Calculated properties

When CaCo2As2 (I4/mmm) is measured, c = 10.273 Å (ThCr2Si2-type collapsed tetragonal, x-ray diffraction). Within DFT (PBE), tetragonal CaCo2As2 (#139) is found to have a lattice constant a of 4.017 Å, a lattice constant c of 10.26 Å, a density of 6.173 g/cm³, a mean distance to the nearest neighbour of 2.496 Å and a shortest distance between two atoms of 2.330 Å. When TiAl2 (Cmmm) is measured, a = 3.959, b = 12.094, c = 4.032 Å (diffraction, on the paper's own axes). When TiAl2 (I41/amd) is measured, the density is 3.512 g/cm³ (X-ray density). TiAl2 (Cmmm) was studied in DFT (PBEsol), where its lattice constant a equals 3.901 Å, its lattice constant b equals 12.05 Å, its lattice constant c equals 3.972 Å, its density equals 3.622 g/cm³, its mean distance to the nearest neighbour equals 2.711 Å and its shortest distance between two atoms equals 2.696 Å. Within DFT (PBE), As substituting for Si (site 6 of 7) in Ge3Si7 (Cm) (1 in 21) is found to have a lattice constant a of 6.839 Å, a lattice constant b of 3.945 Å, a lattice constant c of 16.12 Å, a mean distance from the doped site to its 4 nearest neighbours of 2.474 Å and a change in volume per atom of 0.415 %. monoclinic InGa3PAs3 (#6) was studied in DFT (PBEsol), where its lattice constant a equals 5.718 Å, its lattice constant b equals 4.025 Å and its lattice constant c equals 8.084 Å.